Relaxed structures from a DFT study of interstitial N in Nb2O5 (C2/c)

They can include metastable forms and reference structures, such as a clean host or a free molecule. Learned potentials proposed many of the starting structures, and made any amorphous part.

A periodic cell (NNb48O120, charge +5), relaxed in r2SCAN with forces of up to 0.44 eV/Å left:
169
Lattice="-12.7944 0 -0.0595 -3.5454 7.3394 -10.813 -3.5454 -7.3394 -10.813" pbc="T T T"
O -17.41 -0.383 -20.976
O -7.448 0.437 -20.251
O -10.256 -0.334 -19.628
O -12.793 0.316 -19.162
O -15.605 -0.294 -18.743
O -18.14 0.343 -18.281
O -11.742 -2.054 -18.243
Nb -9.901 -1.213 -17.592
Nb -6.381 -1.217 -17.571
Nb -16.355 1.235 -17.603
Nb -12.85 1.16 -17.55
O -14.562 1.995 -17.618
O -8.149 -0.43 -17.538
O -17.373 2.802 -16.98
O -17.375 -2.098 -16.934
O -10.942 0.365 -16.916
O -13.519 -0.328 -16.463
O -7.146 2.191 -16.513
O -7.098 -2.666 -16.303
O -16.335 0.268 -16.057
O -9.922 -2.141 -16.019
O -9.907 2.73 -16.035
O -12.463 -2.806 -15.529
O -6.055 -0.334 -15.55
O -12.455 2.076 -15.545
Nb -10.758 1.185 -14.999
Nb -6.928 1.266 -14.991
Nb -17.014 3.72 -14.957
Nb -6.984 -3.822 -14.886
Nb -10.621 -3.69 -14.87
O -15.29 -2.015 -14.892
Nb -17.057 -1.277 -14.913
Nb -13.505 -1.306 -14.878
O -15.258 2.902 -14.913
Nb -13.501 3.664 -14.862
O -8.831 -4.365 -14.812
O -8.826 0.558 -14.689
O -11.69 -0.349 -14.269
O -5.305 -2.831 -14.167
O -5.296 2.131 -14.239
O -11.625 4.474 -14.236
O -14.215 0.274 -13.766
O -14.203 -4.642 -13.749
O -14.162 5.176 -13.74
O -7.844 2.716 -13.583
O -16.962 -5.313 -13.414
O -17.131 -0.268 -13.398
O -17.026 4.643 -13.395
O -10.682 -2.733 -13.321
O -10.458 2.006 -13.266
O -7.795 -2.226 -13.162
O -6.742 -4.601 -12.877
O -13.223 -2.098 -12.873
O -13.108 2.768 -12.891
O -6.756 5.319 -12.884
O -6.873 0.468 -12.849
Nb -8.694 0.959 -12.608
Nb -4.833 -3.906 -12.321
Nb -11.345 -6.094 -12.174
Nb -7.811 -6.143 -12.205
O -9.562 -5.359 -12.2
Nb -14.217 -3.696 -12.191
O -15.992 -2.91 -12.242
Nb -11.491 -1.274 -12.155
Nb -14.204 1.241 -12.22
Nb -4.98 1.274 -12.169
O -15.997 1.985 -12.212
Nb -11.38 3.715 -12.193
O -9.566 4.427 -12.179
Nb -14.159 6.178 -12.187
Nb -4.912 6.195 -12.158
O -9.691 -0.507 -12.123
Nb -7.733 3.918 -12.104
N -7.518 -2.399 -11.974
O -6.298 -2.274 -11.562
O -12.384 -4.534 -11.546
O -12.416 0.344 -11.544
O -6.01 2.817 -11.488
O -12.357 5.24 -11.527
O -14.925 -5.211 -11.054
O -8.413 -2.698 -11.149
O -14.925 -0.295 -11.092
O -8.559 2.096 -11.056
O -14.897 4.614 -11.068
O -8.494 7.024 -11.034
O -5.033 0.219 -10.684
O -11.35 2.708 -10.676
O -4.976 5.167 -10.66
O -11.343 -7.06 -10.63
O -4.963 -4.629 -10.646
O -11.38 -2.155 -10.588
O -7.505 -5.216 -10.168
O -13.888 -2.832 -10.165
O -13.879 2.085 -10.182
O -7.5 4.51 -10.13
O -7.511 -0.318 -9.975
O -10.247 -4.36 -9.575
Nb -14.982 -1.293 -9.561
Nb -14.904 -6.195 -9.503
Nb -5.663 -6.149 -9.471
Nb -12.117 -3.744 -9.508
O -3.968 -1.97 -9.538
O -10.288 0.478 -9.48
Nb -12.112 1.194 -9.499
O -3.88 2.885 -9.456
Nb -14.884 3.638 -9.531
Nb -5.648 3.597 -9.462
O -10.271 5.35 -9.46
Nb -12.058 6.069 -9.469
Nb -8.503 6.096 -9.45
Nb -5.766 -1.187 -9.405
Nb -8.521 1.108 -9.264
Nb -8.468 -3.851 -9.218
O -13.091 -5.291 -8.853
O -13.1 -0.372 -8.862
O -6.715 -2.798 -8.781
O -6.69 2.103 -8.775
O -13.101 4.531 -8.837
O -9.21 -2.117 -8.37
O -2.838 0.282 -8.371
O -2.809 -4.604 -8.337
O -9.221 2.781 -8.321
O -2.851 5.15 -8.29
O -12.072 -2.779 -7.951
O -12.081 2.166 -7.958
O -5.706 -5.14 -7.941
O -5.652 -0.272 -7.862
O -5.659 4.636 -7.943
O -14.595 -2.058 -7.532
O -14.586 2.805 -7.48
O -8.237 -4.542 -7.43
O -8.21 0.393 -7.374
Nb -12.742 -1.192 -6.906
Nb -2.761 -3.604 -6.817
O -4.558 -2.848 -6.76
Nb -9.211 -1.25 -6.759
O -10.984 -0.462 -6.814
Nb -2.831 1.262 -6.837
Nb -12.795 3.704 -6.792
Nb -9.224 3.747 -6.775
O -11.014 4.44 -6.77
Nb -6.288 -3.599 -6.747
Nb -6.37 1.314 -6.708
O -4.592 2.033 -6.749
O -13.791 0.365 -6.183
O -7.398 -2.096 -6.132
O -7.401 2.845 -6.09
O -3.524 -0.276 -5.676
O -9.937 -2.752 -5.64
O -9.903 2.155 -5.641
O -12.79 -2.142 -5.311
O -12.781 2.704 -5.254
O -6.376 0.3 -5.197
O -2.512 2.057 -4.777
O -2.511 -2.81 -4.743
O -8.886 -0.392 -4.736
Nb -13.392 1.027 -4.263
O -5.3 -1.999 -4.098
Nb -7.087 -1.278 -4.059
Nb -3.531 -1.247 -4.141
O -11.652 0.384 -4.113
Nb -9.842 1.196 -4.103
O -1.704 -0.377 -3.441
O -8.104 2.076 -3.426
O -4.253 0.273 -2.957
O -7.089 -0.307 -2.518
O -9.595 0.359 -2.034
O -12.389 -0.428 -1.383
O -2.436 0.364 -0.699

A periodic cell (NNb48O120, charge -2, atomic moments summing to 0.8 μB), relaxed in r2SCAN with forces of up to 0.11 eV/Å left:
169
Lattice="-12.7944 0 -0.0595 -3.5454 7.3394 -10.813 -3.5454 -7.3394 -10.813" pbc="T T T"
O -17.419 -0.327 -21.001
O -7.353 0.513 -20.25
O -10.217 -0.361 -19.637
O -12.766 0.279 -19.131
O -15.608 -0.252 -18.778
O -11.723 -2.079 -18.254
O -18.12 0.355 -18.247
Nb -9.916 -1.154 -17.61
Nb -6.338 -1.157 -17.589
O -8.134 -0.442 -17.584
Nb -12.762 1.243 -17.582
Nb -16.333 1.286 -17.574
O -14.54 1.985 -17.557
O -17.349 -2.091 -16.957
O -10.943 0.371 -16.929
O -17.384 2.801 -16.899
O -7.061 -2.722 -16.4
O -13.462 -0.285 -16.415
O -7.101 2.159 -16.402
O -9.916 -2.179 -16.098
O -16.343 0.258 -16.043
O -9.93 2.719 -16.045
O -12.443 -2.82 -15.568
O -12.444 2.091 -15.552
O -6.062 -0.372 -15.514
O -8.845 -4.445 -14.893
Nb -10.62 -3.71 -14.917
Nb -7.054 -3.715 -14.875
O -15.258 -2.006 -14.928
Nb -17.033 -1.265 -14.908
Nb -13.467 -1.298 -14.875
O -8.862 0.447 -14.87
Nb -10.65 1.173 -14.87
Nb -7.076 1.171 -14.868
O -15.265 2.902 -14.905
Nb -17.052 3.635 -14.903
Nb -13.476 3.629 -14.911
O -11.689 -0.336 -14.251
O -5.268 -2.819 -14.196
O -5.278 2.078 -14.193
O -11.68 4.54 -14.229
O -14.221 0.306 -13.772
O -14.144 -4.64 -13.728
O -7.794 -2.167 -13.728
O -7.796 2.731 -13.709
O -14.215 5.149 -13.743
O -17.06 -5.176 -13.423
O -10.587 -2.641 -13.441
O -17.046 -0.291 -13.366
O -17.047 4.612 -13.365
O -10.635 2.176 -13.344
O -13.191 -2.025 -12.881
O -13.162 2.814 -12.867
O -6.779 -4.532 -12.841
O -6.782 0.359 -12.824
O -6.765 5.26 -12.818
Nb -11.483 -6.014 -12.154
Nb -7.824 -6.033 -12.176
O -9.601 -5.384 -12.186
Nb -4.89 -3.611 -12.174
O -15.934 -2.91 -12.242
Nb -11.412 -1.245 -12.15
Nb -7.822 -1.191 -12.188
O -9.603 -0.482 -12.203
Nb -14.184 1.266 -12.232
Nb -4.969 1.261 -12.16
O -15.979 1.989 -12.217
Nb -11.358 3.716 -12.19
Nb -7.789 3.719 -12.177
O -9.575 4.449 -12.176
Nb -14.195 6.139 -12.207
Nb -4.969 6.176 -12.156
Nb -14.097 -3.761 -12.129
O -11.878 -3.951 -11.822
O -12.384 0.371 -11.564
O -5.973 -2.083 -11.536
O -5.984 2.813 -11.512
O -12.394 5.243 -11.533
O -15.397 -5.108 -11.118
O -14.914 -0.264 -11.06
N -13.079 -5.215 -11.021
O -8.512 -2.748 -11.025
O -8.505 2.167 -11.023
O -14.916 4.611 -11.047
O -8.489 7.043 -11.028
O -11.268 -7.127 -10.697
O -11.352 2.724 -10.66
O -5.069 -4.576 -10.611
O -4.965 0.28 -10.624
O -4.949 5.183 -10.622
O -11.321 -1.972 -10.485
O -13.885 -2.776 -10.189
O -13.872 2.092 -10.171
O -7.53 -5.283 -10.133
O -7.488 -0.376 -10.149
O -7.472 4.528 -10.133
Nb -12.087 -3.757 -9.651
Nb -14.758 -5.979 -9.626
Nb -5.57 -6.166 -9.487
O -10.324 -4.459 -9.502
Nb -8.503 -3.749 -9.493
O -3.901 -2.004 -9.491
Nb -5.694 -1.294 -9.495
Nb -14.922 -1.249 -9.527
O -10.277 0.482 -9.478
Nb -12.076 1.172 -9.508
Nb -8.49 1.183 -9.487
O -3.881 2.904 -9.468
Nb -14.887 3.632 -9.507
Nb -5.666 3.632 -9.471
O -10.277 5.349 -9.457
Nb -12.055 6.107 -9.502
Nb -8.485 6.089 -9.487
O -13.117 -0.353 -8.86
O -6.713 -2.829 -8.834
O -6.683 2.077 -8.825
O -13.088 4.548 -8.848
O -13.139 -5.189 -8.615
O -2.827 -4.591 -8.292
O -9.23 -2.186 -8.329
O -2.841 0.283 -8.318
O -9.199 2.738 -8.337
O -2.818 5.17 -8.295
O -12.139 -2.757 -8.02
O -5.679 -0.298 -7.959
O -12.066 2.172 -7.983
O -5.674 -5.176 -7.938
O -5.652 4.611 -7.938
O -14.634 -2.082 -7.48
O -8.185 0.358 -7.455
O -14.578 2.802 -7.477
O -8.209 -4.542 -7.441
Nb -12.754 -1.282 -6.867
Nb -6.397 -3.655 -6.776
O -4.616 -2.911 -6.758
Nb -9.203 -1.192 -6.806
O -10.998 -0.478 -6.811
Nb -6.364 1.25 -6.785
Nb -2.776 1.235 -6.758
O -4.579 1.961 -6.77
Nb -12.779 3.717 -6.812
Nb -9.201 3.722 -6.801
O -10.991 4.436 -6.8
Nb -2.828 -3.63 -6.747
O -13.802 0.319 -6.171
O -7.416 -2.1 -6.129
O -7.397 2.797 -6.14
O -9.927 2.168 -5.652
O -9.941 -2.725 -5.63
O -3.544 -0.289 -5.602
O -12.78 -2.191 -5.277
O -12.769 2.712 -5.29
O -6.374 0.268 -5.248
O -8.899 -0.363 -4.766
O -2.517 -2.803 -4.695
O -2.495 2.073 -4.734
Nb -3.549 -1.253 -4.051
O -11.699 0.458 -4.106
Nb -13.498 1.156 -4.136
Nb -9.916 1.183 -4.119
O -5.327 -1.988 -4.049
Nb -7.114 -1.24 -4.048
O -1.717 -0.375 -3.395
O -8.115 2.092 -3.433
O -4.236 0.274 -2.89
O -7.134 -0.245 -2.538
O -9.613 0.3 -2.11
O -12.425 -0.458 -1.416
O -2.422 0.373 -0.684

A periodic cell (NNb48O120, atomic moments summing to 0.8 μB), relaxed in r2SCAN with forces of up to 0.10 eV/Å left:
169
Lattice="-12.7944 0 -0.0595 -3.5454 7.3394 -10.813 -3.5454 -7.3394 -10.813" pbc="T T T"
O -17.416 -0.347 -20.991
N -7.326 0.639 -20.414
O -7.969 -0.376 -19.959
O -10.446 -0.352 -19.543
O -12.902 0.281 -19.137
O -15.643 -0.28 -18.761
O -18.146 0.38 -18.286
O -11.779 -2.108 -18.234
Nb -9.952 -1.166 -17.591
Nb -16.314 1.245 -17.576
Nb -12.775 1.261 -17.62
O -14.551 2.008 -17.558
Nb -6.349 -1.164 -17.545
O -8.162 -0.483 -17.446
O -17.355 2.8 -16.971
O -17.352 -2.073 -16.943
O -10.983 0.369 -16.921
O -7.076 -2.736 -16.401
O -13.494 -0.274 -16.444
O -7.083 2.164 -16.431
O -9.98 -2.185 -16.069
O -9.927 2.732 -16.054
O -16.312 0.28 -16.037
O -12.48 -2.815 -15.547
O -6.045 -0.358 -15.516
O -12.458 2.102 -15.549
O -8.881 -4.438 -14.884
Nb -10.664 -3.704 -14.887
Nb -7.092 -3.723 -14.876
O -15.261 -1.993 -14.893
Nb -17.05 -1.276 -14.894
Nb -13.48 -1.258 -14.914
O -8.874 0.468 -14.87
Nb -10.655 1.204 -14.896
Nb -7.087 1.189 -14.889
O -15.265 2.899 -14.911
Nb -17.05 3.612 -14.945
Nb -13.481 3.636 -14.912
O -5.283 -2.815 -14.209
O -11.671 -0.351 -14.241
O -5.282 2.081 -14.214
O -11.686 4.538 -14.236
O -14.186 -4.582 -13.771
O -7.803 -2.166 -13.722
O -14.199 0.294 -13.75
O -7.81 2.722 -13.728
O -14.208 5.179 -13.741
O -17.051 -5.18 -13.369
O -10.649 -2.707 -13.357
O -17.045 -0.287 -13.361
O -10.662 2.176 -13.352
O -17.044 4.613 -13.421
O -13.155 -2.045 -12.866
O -13.181 2.824 -12.858
O -6.798 5.243 -12.869
O -6.779 -4.539 -12.835
O -6.769 0.366 -12.846
Nb -11.374 -6.068 -12.19
Nb -7.807 -6.089 -12.203
O -9.584 -5.352 -12.203
Nb -14.181 -3.579 -12.249
Nb -4.974 -3.624 -12.161
O -15.974 -2.892 -12.226
Nb -7.778 -1.177 -12.193
Nb -11.341 -1.124 -12.229
O -9.565 -0.42 -12.202
Nb -14.201 1.279 -12.216
Nb -4.971 1.269 -12.165
O -15.986 2.009 -12.219
Nb -11.379 3.72 -12.189
Nb -7.812 3.706 -12.189
O -9.593 4.442 -12.197
Nb -4.991 6.138 -12.216
Nb -14.208 6.163 -12.207
O -12.368 -4.504 -11.552
O -12.386 0.383 -11.554
O -5.989 -2.06 -11.523
O -6.024 2.785 -11.52
O -12.401 5.26 -11.533
O -14.86 -5.14 -11.11
O -14.909 -0.27 -11.056
O -8.514 -2.712 -11.033
O -8.54 2.163 -11.031
O -14.922 4.633 -11.026
O -8.538 7.055 -11.032
O -11.369 -7.061 -10.659
O -11.317 -2.114 -10.671
O -11.366 2.736 -10.654
O -4.995 5.084 -10.727
O -5.002 -4.566 -10.623
O -4.961 0.292 -10.623
O -7.511 -5.255 -10.159
O -13.862 -2.788 -10.177
O -13.888 2.091 -10.164
O -7.507 4.527 -10.153
O -7.486 -0.357 -10.139
Nb -5.754 -6.147 -9.493
Nb -14.634 -6.017 -9.542
O -10.273 -4.425 -9.502
Nb -8.49 -3.689 -9.494
Nb -12.007 -3.604 -9.535
O -3.892 -1.981 -9.47
Nb -14.902 -1.255 -9.521
Nb -5.677 -1.253 -9.474
O -10.304 0.453 -9.497
Nb -12.084 1.196 -9.492
Nb -8.52 1.182 -9.494
O -3.908 2.909 -9.452
Nb -14.916 3.629 -9.503
Nb -5.7 3.626 -9.479
O -10.314 5.329 -9.464
Nb -12.068 6.058 -9.486
Nb -8.509 6.083 -9.487
O -12.976 -5.213 -8.823
O -6.694 -2.814 -8.828
O -13.104 -0.349 -8.849
O -6.718 2.088 -8.817
O -13.098 4.525 -8.838
O -2.774 -4.577 -8.33
O -9.222 -2.159 -8.332
O -2.831 0.285 -8.3
O -9.243 2.714 -8.329
O -2.794 5.135 -8.232
O -12.038 -2.682 -7.971
O -12.069 2.167 -7.95
O -5.689 4.656 -7.972
O -5.685 -5.219 -7.928
O -5.681 -0.278 -7.934
O -8.19 -4.538 -7.461
O -14.584 -2.077 -7.476
O -14.591 2.797 -7.463
O -8.201 0.361 -7.443
Nb -6.401 -3.633 -6.784
Nb -2.816 -3.624 -6.776
O -4.609 -2.921 -6.801
Nb -12.796 -1.161 -6.795
Nb -9.224 -1.177 -6.791
O -11.004 -0.442 -6.792
Nb -6.405 1.268 -6.771
Nb -2.836 1.266 -6.761
O -4.619 1.999 -6.768
Nb -12.8 3.712 -6.791
Nb -9.234 3.701 -6.793
O -11.022 4.435 -6.78
O -7.418 -2.094 -6.13
O -13.82 0.37 -6.146
O -7.436 2.797 -6.116
O -9.945 -2.717 -5.633
O -3.553 -0.288 -5.622
O -9.958 2.153 -5.628
O -12.783 -2.17 -5.28
O -12.795 2.727 -5.253
O -6.391 0.275 -5.241
O -2.517 -2.812 -4.74
O -8.912 -0.363 -4.749
O -2.524 2.072 -4.713
O -5.333 -2.001 -4.093
Nb -7.117 -1.261 -4.076
Nb -3.551 -1.278 -4.089
O -11.728 0.456 -4.086
Nb -13.511 1.187 -4.098
Nb -9.938 1.181 -4.09
O -1.746 -0.369 -3.41
O -8.136 2.082 -3.425
O -4.266 0.274 -2.929
O -7.108 -0.28 -2.542
O -9.635 0.371 -2.043
O -12.459 -0.469 -1.395
O -2.463 0.337 -0.697

A periodic cell (NNb48O120, charge +2, atomic moments summing to 0.8 μB), relaxed in r2SCAN with forces of up to 0.26 eV/Å left:
169
Lattice="-12.7944 0 -0.0595 -3.5454 7.3394 -10.813 -3.5454 -7.3394 -10.813" pbc="T T T"
O -17.481 -0.32 -20.976
O -7.487 0.328 -20.212
O -10.273 -0.389 -19.582
O -12.775 0.282 -19.145
O -15.655 -0.245 -18.782
O -11.771 -2.086 -18.254
O -18.178 0.341 -18.279
Nb -16.313 1.357 -17.659
O -8.183 -0.466 -17.551
Nb -12.75 1.271 -17.615
O -14.548 2.036 -17.628
Nb -6.421 -1.255 -17.532
Nb -9.961 -1.212 -17.542
O -17.371 -2.079 -16.963
O -10.986 0.352 -16.932
O -17.345 2.826 -16.912
O -13.522 -0.262 -16.487
O -7.13 -2.754 -16.408
O -7.124 2.22 -16.321
O -16.299 0.342 -16.107
O -9.936 2.71 -16.076
O -9.929 -2.173 -16.002
O -12.466 -2.796 -15.564
O -12.466 2.092 -15.568
O -6.063 -0.353 -15.542
Nb -16.996 -1.125 -15.005
O -8.916 -4.476 -14.889
Nb -7.165 -3.77 -14.877
Nb -10.713 -3.709 -14.878
O -15.258 -1.965 -14.932
Nb -13.478 -1.22 -14.945
O -8.882 0.453 -14.863
Nb -10.655 1.213 -14.888
O -15.258 2.897 -14.885
Nb -17.034 3.617 -14.879
Nb -13.477 3.638 -14.903
Nb -7.1 1.18 -14.845
O -5.239 -2.789 -14.263
O -11.679 -0.35 -14.244
O -5.279 2.085 -14.179
O -11.685 4.536 -14.233
O -14.169 -4.568 -13.8
O -14.201 0.302 -13.767
O -7.76 -2.195 -13.7
O -7.814 2.714 -13.675
O -14.213 5.177 -13.742
O -17.033 -5.167 -13.421
O -17.046 -0.271 -13.397
O -10.657 2.187 -13.35
O -10.677 -2.728 -13.34
O -17.044 4.608 -13.347
O -13.174 -2.027 -12.902
O -13.177 2.815 -12.854
O -6.737 -4.531 -12.838
O -6.761 0.345 -12.811
O -6.787 5.261 -12.804
Nb -4.954 -3.457 -12.469
Nb -14.103 -3.562 -12.293
Nb -11.363 -6.107 -12.202
Nb -7.791 -6.072 -12.155
O -9.582 -5.352 -12.163
O -15.973 -2.898 -12.239
Nb -7.793 -1.182 -12.169
Nb -11.345 -1.138 -12.206
O -9.562 -0.437 -12.192
Nb -14.196 1.269 -12.216
O -15.982 1.99 -12.203
Nb -11.387 3.724 -12.174
Nb -7.813 3.713 -12.156
O -9.595 4.443 -12.159
Nb -14.219 6.167 -12.212
Nb -4.974 1.278 -12.141
Nb -4.983 6.137 -12.143
O -12.48 -4.565 -11.559
O -12.387 0.373 -11.554
O -5.964 -2.142 -11.492
O -6 2.805 -11.486
O -12.419 5.269 -11.53
O -15.169 -5.268 -11.328
O -14.902 -0.292 -11.057
O -8.522 -2.724 -11.029
O -8.521 2.158 -11.005
O -14.929 4.622 -11.038
O -8.493 7.086 -10.97
O -11.389 -7.053 -10.652
O -4.543 -4.716 -10.727
O -11.412 -2.174 -10.696
O -11.374 2.728 -10.651
O -4.956 0.258 -10.626
O -4.99 5.171 -10.598
N -16.071 -4.816 -10.433
O -7.369 -5.189 -10.162
O -13.937 -2.864 -10.198
O -13.891 2.078 -10.167
O -7.475 -0.382 -10.146
O -7.511 4.523 -10.108
O -10.307 -4.434 -9.521
Nb -12.104 -3.704 -9.518
Nb -8.529 -3.688 -9.482
Nb -14.908 -1.273 -9.519
O -10.3 0.446 -9.498
Nb -12.086 1.178 -9.49
Nb -8.511 1.163 -9.481
O -3.914 2.894 -9.45
Nb -14.92 3.613 -9.521
O -10.352 5.346 -9.5
Nb -8.578 6.03 -9.47
Nb -12.146 6.089 -9.493
Nb -5.77 -6.253 -9.436
O -3.889 -2.013 -9.445
Nb -5.669 -1.258 -9.442
Nb -5.696 3.62 -9.441
Nb -15.007 -6.245 -9.292
O -13.163 -5.239 -8.852
O -13.106 -0.374 -8.855
O -6.704 -2.802 -8.812
O -6.714 2.07 -8.804
O -13.134 4.541 -8.84
O -9.229 -2.175 -8.336
O -2.841 0.271 -8.303
O -9.238 2.713 -8.333
O -2.859 5.146 -8.276
O -5.657 -5.155 -7.982
O -2.826 -4.697 -8.024
O -12.082 -2.736 -7.981
O -12.085 2.163 -7.959
O -5.668 -0.281 -7.911
O -5.7 4.599 -7.9
O -8.193 -4.536 -7.47
O -14.588 -2.077 -7.47
O -14.606 2.796 -7.469
O -8.2 0.348 -7.436
Nb -6.392 -3.621 -6.79
Nb -12.799 -1.19 -6.793
Nb -9.23 -1.187 -6.787
O -11.01 -0.465 -6.803
Nb -6.405 1.266 -6.757
Nb -2.833 1.253 -6.769
O -4.616 1.983 -6.753
Nb -12.806 3.701 -6.796
Nb -9.242 3.688 -6.796
O -11.021 4.427 -6.801
O -4.634 -2.853 -6.741
Nb -2.841 -3.545 -6.638
O -13.822 0.354 -6.151
O -7.426 -2.1 -6.112
O -7.429 2.809 -6.116
O -9.952 -2.726 -5.631
O -3.542 -0.288 -5.583
O -9.944 2.152 -5.637
O -12.796 -2.17 -5.256
O -12.799 2.715 -5.269
O -6.398 0.27 -5.228
O -8.917 -0.372 -4.754
O -2.513 -2.797 -4.657
O -2.533 2.081 -4.706
Nb -7.108 -1.276 -4.079
O -11.725 0.439 -4.1
Nb -13.512 1.155 -4.119
Nb -9.944 1.159 -4.102
O -5.328 -1.995 -4.04
Nb -3.548 -1.245 -4.031
O -1.746 -0.365 -3.373
O -8.142 2.07 -3.419
O -4.267 0.293 -2.881
O -7.118 -0.287 -2.53
O -9.651 0.371 -2.057
O -12.461 -0.459 -1.4
O -2.429 0.387 -0.673

A periodic cell (NNb48O120, charge +4, atomic moments summing to 0.8 μB), relaxed in r2SCAN with forces of up to 0.33 eV/Å left:
169
Lattice="-12.7944 0 -0.0595 -3.5454 7.3394 -10.813 -3.5454 -7.3394 -10.813" pbc="T T T"
O -17.44 -0.416 -21.05
O -7.427 0.437 -20.314
Nb -18.394 0.846 -20.091
O -10.23 -0.419 -19.615
O -12.747 0.268 -19.18
O -15.695 -0.247 -18.846
O -11.742 -2.1 -18.267
O -18.23 0.382 -18.249
Nb -16.256 1.349 -17.686
Nb -9.939 -1.252 -17.558
O -8.164 -0.491 -17.589
Nb -12.708 1.227 -17.638
O -14.508 2.025 -17.644
Nb -6.44 -1.343 -17.496
O -17.356 -2.077 -16.978
O -10.96 0.33 -16.955
O -17.372 2.815 -17.04
O -7.076 2.125 -16.554
O -13.509 -0.281 -16.505
O -7.134 -2.808 -16.416
O -16.293 0.336 -16.128
O -9.928 2.72 -16.076
O -9.905 -2.194 -16.008
O -12.456 -2.8 -15.566
O -6.064 -0.375 -15.56
O -12.427 2.056 -15.591
Nb -16.979 -1.133 -15.028
Nb -7.07 1.207 -14.957
Nb -13.431 3.607 -14.96
O -8.924 -4.503 -14.88
Nb -10.729 -3.713 -14.879
O -15.255 -1.984 -14.937
Nb -13.478 -1.226 -14.95
O -8.841 0.456 -14.92
Nb -10.63 1.171 -14.903
O -15.234 2.865 -14.938
Nb -16.973 3.615 -14.933
Nb -7.192 -3.798 -14.836
O -11.662 -0.379 -14.25
O -5.278 2.1 -14.282
O -11.671 4.526 -14.263
O -5.223 -2.791 -14.237
O -14.179 0.293 -13.785
O -7.782 2.739 -13.788
O -14.216 5.145 -13.835
O -14.23 -4.662 -13.679
O -7.76 -2.199 -13.721
O -17.032 -0.264 -13.431
O -10.626 2.154 -13.369
O -17.042 4.615 -13.415
O -17.045 -5.205 -13.313
O -10.673 -2.745 -13.342
O -13.182 -2.081 -12.904
O -6.762 0.36 -12.889
O -13.149 2.815 -12.889
O -6.752 -4.52 -12.829
O -6.767 5.271 -12.846
Nb -4.945 -3.457 -12.464
O -15.975 2.003 -12.267
Nb -14.194 6.085 -12.288
Nb -11.374 -6.124 -12.199
Nb -14.119 -3.574 -12.229
O -15.978 -2.894 -12.213
Nb -11.341 -1.151 -12.206
Nb -7.777 -1.152 -12.206
O -9.562 -0.446 -12.215
Nb -14.19 1.29 -12.249
Nb -4.969 1.273 -12.196
Nb -11.343 3.696 -12.216
Nb -7.779 3.695 -12.231
O -9.563 4.434 -12.206
Nb -4.954 6.157 -12.168
Nb -7.799 -6.048 -12.118
O -9.589 -5.358 -12.144
O -12.385 0.355 -11.56
O -12.519 -4.616 -11.507
O -5.967 -2.118 -11.523
O -5.986 2.816 -11.545
O -12.375 5.247 -11.545
O -8.509 -2.723 -11.052
O -14.916 -0.255 -11.101
O -8.503 2.162 -11.056
O -14.9 4.582 -11.089
O -8.458 7.071 -10.995
O -15.233 -4.998 -10.788
O -11.365 -7.097 -10.662
O -11.382 -2.198 -10.699
O -4.977 0.291 -10.668
O -11.348 2.725 -10.67
O -4.963 5.172 -10.638
O -4.597 -4.425 -10.387
O -7.357 -5.199 -10.163
O -13.888 -2.776 -10.187
O -7.481 -0.37 -10.184
O -13.875 2.08 -10.187
O -7.475 4.515 -10.158
N -3.361 -4.317 -9.952
O -10.307 -4.423 -9.52
Nb -12.1 -3.693 -9.517
Nb -8.526 -3.663 -9.504
O -3.881 -1.901 -9.472
Nb -14.888 -1.192 -9.547
Nb -5.685 -1.245 -9.47
O -10.288 0.448 -9.516
Nb -12.06 1.196 -9.51
Nb -8.5 1.187 -9.517
O -3.883 2.899 -9.466
Nb -14.891 3.616 -9.539
Nb -5.668 3.608 -9.482
O -10.272 5.282 -9.481
Nb -12.027 6.003 -9.52
Nb -8.495 6.013 -9.493
Nb -5.745 -6.25 -9.44
O -13.096 4.523 -8.863
O -13.211 -5.255 -8.846
O -6.696 -2.804 -8.834
O -13.092 -0.358 -8.842
O -6.708 2.077 -8.837
O -3.114 -4.526 -8.671
O -9.22 -2.159 -8.362
O -2.811 0.313 -8.299
O -9.239 2.711 -8.345
O -2.809 5.202 -8.325
O -12.088 -2.734 -7.978
O -12.075 2.161 -7.96
O -5.691 -5.225 -7.94
O -5.676 -0.264 -7.939
O -5.675 4.58 -7.932
O -8.182 -4.537 -7.477
O -14.616 -2.108 -7.509
O -8.199 0.355 -7.46
O -14.598 2.828 -7.467
Nb -6.427 -3.649 -6.802
O -4.6 -2.918 -6.849
Nb -12.786 -1.152 -6.819
Nb -9.209 -1.176 -6.809
O -11.005 -0.464 -6.793
Nb -6.396 1.271 -6.777
Nb -2.819 1.286 -6.76
O -4.61 1.993 -6.754
Nb -12.784 3.688 -6.792
Nb -9.233 3.681 -6.807
O -11.013 4.438 -6.81
Nb -2.834 -3.471 -6.556
O -7.41 -2.093 -6.139
O -13.821 0.36 -6.139
O -7.437 2.803 -6.126
O -9.917 -2.752 -5.678
O -3.552 -0.263 -5.587
O -9.957 2.178 -5.606
O -12.828 -2.188 -5.304
O -6.4 0.275 -5.247
O -12.797 2.729 -5.24
O -2.575 -2.797 -4.78
O -8.919 -0.371 -4.764
O -2.523 2.087 -4.676
O -5.319 -1.985 -4.08
Nb -7.109 -1.262 -4.096
O -11.735 0.438 -4.102
Nb -13.501 1.188 -4.082
Nb -9.947 1.157 -4.093
Nb -3.59 -1.147 -4
O -1.736 -0.361 -3.397
O -8.167 2.074 -3.397
O -4.284 0.334 -2.887
O -7.103 -0.28 -2.545
O -9.63 0.321 -2.06
O -12.414 -0.478 -1.424
O -2.389 0.418 -0.692
